Computed values

DFT (PBE) gives TlCuO (Cmcm) (remark: doubtful: it relaxed to a cell whose proportions differ from the given one's by over 8%) a m_e* of 0.20 m_0. HSE06 hybrid DFT gives CsCu₂Br₃ (Cmcm) (lattice fixed to that of CsCu₂I₃) a theoretical lowest direct bandgap of 2.971 eV. Experiment gives unstrained CsCu2Br3 (Cmcm) an optical gap of 3.89 eV (powder, photoluminescence excitation peak at room temperature).